Simulation summary

With r2SCAN+D4, we obtain for delafossite CuInO2 [R-3m] (remark: without LO-TO splitting) a maximum zone-center phonon frequency (no LO-TO splitting) of 678 cm⁻¹. In experiments on it, the highest zone-centre phonon is 678 cm⁻¹ (3-layer polytype, powder, Raman).

Calculations on 2H-WSe2 with PBE0 (remark: without LO-TO splitting) yield a maximum zone-center phonon frequency (no LO-TO splitting) of 321 cm⁻¹. As measured, it has a highest zone-centre phonon of 310 cm⁻¹ (resonant Raman scattering).